{"compound": "Ba2YCu3O8", "space_group": "P4/mmm", "method": "AM05", "electronic DOS in a window of about ±0.4 eV centered on the Fermi energy [states/eV per atom]": 0.566}
{"compound": "CaZn3O4", "space_group": "I-42m", "system": "+0.5% uniaxial strain along [100]", "method": "r2SCAN", "V/N [Å³/atom]": 13}
{"compound": "In4PAs2Sb", "space_group": "Pm", "method": "PBEsol", "smallest first-neighbour distance of phosphorus [Å]": 2.555, "longest P–neighbour distance in the first coordination sphere [Å]": 2.615}
{"compound": "α-Co", "system": "(0001) biaxial strain, ε = -3%", "method": "PBE", "remark": "without LO-TO splitting", "highest Γ-point phonon frequency [cm^-1]": 235}
{"compound": "TaZr2N3", "space_group": "I4/mmm", "method": "PBEsol", "V/N [Å³/atom]": 11}
{"compound": "molysite (FeCl3)", "system": "+3% [11-20] uniaxial strain", "method": "HSEsol", "remark": "not the ground state", "maximum spin magnetic moment on a single atom [μB]": 4.106, "experiment": "unstrained FeCl3 (R-3): ordered moment 4.3 μB (for Fe, 4.2 K)"}
{"compound": "hexagonal ReB2", "system": "3 GPa", "method": "r2SCAN", "a [Å]": 2.898, "length of lattice vector c [Å]": 7.457, "crystal density [g/cm3]": 12.73, "mean distance to the closest neighbouring atom [Å]": 1.953, "smallest first-neighbour distance of boron [Å]": 1.819, "longest B–neighbour distance in the first coordination sphere [Å]": 1.819, "experiment": "ReB2 (hexagonal, P63/mmc) at ambient pressure: a = 2.9, c = 7.478 Å (powder), density 12.68 g/cm³ (theoretical density)"}
{"compound": "body-centered tetragonal In", "method": "PBE", "electronic DOS in a window of about ±0.2 eV centered on the Fermi energy [states/eV per atom]": 0.474, "mean Fermi speed [10⁵ m/s]": 14.39, "second-order elastic constant C11 [GPa]": 34.75, "second-order elastic constant C12 [GPa]": 34.55, "second-order elastic constant C13 [GPa]": 37.25, "second-order elastic constant C33 [GPa]": 36.09, "experiment": "C11 45.35 GPa (tetragonal, single crystal, 300 K, adiabatic), C12 39.5 GPa (single crystal, 293 K), C13 40.4 GPa (tetragonal, single crystal, 300 K, adiabatic), C33 44.4 GPa (single crystal, 293 K)"}
{"compound": "PtCu3", "space_group": "R-3m", "method": "PBE", "electronic DOS in a window of about ±0.2 eV centered on the Fermi energy [states/eV per atom]": 0.341, "mean Fermi speed [10⁵ m/s]": 8.538}
{"compound": "SrCaZn4Bi4", "space_group": "P2/m", "method": "SevenNet-l3i5 (machine-learned potential)", "arithmetic mean of the Voigt and Reuss shear moduli [GPa]": 7.33, "E_VRH [GPa]": 20.43}
{"compound": "CsO", "space_group": "Immm", "system": "+2% biaxial strain in the (100) plane", "method": "PET-MAD-S 1.6 (machine-learned potential)", "strain energy [meV atom⁻¹]": 2.564, "average in-plane normal stress (+ tensile, − compressive) [GPa]": 0.713}
{"compound": "SnSiO4", "space_group": "C2", "method": "HSE06@PBE", "calculated band gap Eg [eV]": 4.1}
{"compound": "AlSb", "space_group": "F-43m", "system": "+2.4% biaxial strain in the (111) plane", "method": "PBEsol", "remark": "without LO-TO splitting", "highest Γ-point phonon frequency [cm^-1]": 306, "experiment": "unstrained AlSb (F-43m): highest zone-centre phonon 319 cm⁻¹ (infrared reststrahlen reflectivity)"}
{"compound": "ZnGeN2", "space_group": "R3m", "system": "10 GPa", "method": "PBEsol", "lowest zone-centre optic mode frequency (negative when imaginary) [cm^-1]": 112.8}
{"compound": "Pd7Ga3", "space_group": "C2/m", "system": "(001) biaxial strain, ε = -1%", "method": "r2SCAN", "a [Å]": 13.49, "lattice constant b [Å]": 4.027, "length of lattice vector c [Å]": 5.533, "crystal density [g/cm3]": 10.90, "mean distance to the closest neighbouring atom [Å]": 2.525, "smallest first-neighbour distance of gallium [Å]": 2.504, "experiment": "Pd7Ga3 (C2/m): a = 13.595, b = 4.055, c = 5.443 Å (powder XRD, on the paper's own axes)"}
{"compound": "cubic perovskite PbTiO3", "system": "3 GPa", "method": "MS2", "V/N [Å³/atom]": 12, "experiment": "PbTiO3 (P4mm) at ambient pressure: volume 12.67 Å³/atom (158 K, diffraction)"}
{"compound": "Ta2O5", "space_group": "Pmmn", "method": "PET-OMAD-S (machine-learned potential)", "remark": "doubtful", "V/N [Å³/atom]": 14, "experiment": "Ta2O5 (Pmmm): volume 12.73 Å³/atom (diffraction)"}
{"compound": "A15 Ti3Pt", "method": "r2SCAN", "formation enthalpy [eV per atom]": -0.7}
{"compound": "Ti2NbTa2Si5", "space_group": "R3m", "method": "PBE+SOC", "calculated band gap Eg [eV]": 0.0}
{"compound": "HfSSe", "space_group": "P2/m", "system": "(100) in-plane biaxial strain of +3%, no out-of-plane cell relaxation", "method": "MACE-MPA-0+D3(BJ) (machine-learned potential)", "strain energy [meV atom⁻¹]": 18.21, "average in-plane normal stress (+ tensile, − compressive) [GPa]": 3.956}
{"compound": "CaZn2PSb", "space_group": "Pmmm", "method": "PBE+D3(BJ)", "remark": "doubtful", "electronic DOS in a window of about ±0.2 eV centered on the Fermi energy [states/eV per atom]": 0.196}
{"compound": "PrSmO3", "space_group": "P3m1", "method": "r2SCAN", "calculated band gap Eg [eV]": 0.0}
{"compound": "SrZrO3", "space_group": "Imma", "method": "PBE", "formation enthalpy [eV per atom]": -3.3, "experiment": "SrZrO3 (Pnma): formation enthalpy -1778.2 kJ/mol (298 K)"}
{"compound": "α-MgCl2", "space_group": "R-3m", "method": "LDA", "directionally averaged hole effective mass (harmonic mean) [mₑ]": 1.196}